* HfTi3O8 [C222], +1.5% biaxial strain in the (100) plane: LAK calculated smallest direct gap 2.899 eV
* Pb4 S3 Se1 [Cmmm], under biaxial strain of +3% in the (001) plane: GGA-PBEsol calculated smallest direct gap 0.392 eV
* Cs1 I5 Pb1 Sn1 [Fmmm]: r2SCAN meta-GGA calculated smallest direct gap 2.075 eV
* InF3 [Pm-3m]: GW (G₀W₀@PBE) calculated smallest direct gap 8.148 eV; vs experiment: InF3 (R-3c): band gap 8.2 eV
* Ag1 Br4 Sb1 [P2/m], 1 GPa: PBE0@PBE calculated smallest direct gap 3.148 eV
* Al1 Hf2 Nb1 O8 [Cmm2]: GGA-PBE calculated smallest direct gap 2.471 eV
* Al1 Ga2 N3 [P-3m1], keeping the AlSc2N3 lattice: GW (G₀W₀@PBEsol) calculated smallest direct gap 2.351 eV; vs experiment: Al1 Ga2 N3 (alloy, P63mc): band gap 4.09 eV (film, photoluminescence peak)
* beta-Y2Si2O7, under biaxial strain of -0.75% in the (100) plane: HSE06@PBE calculated smallest direct gap 6.689 eV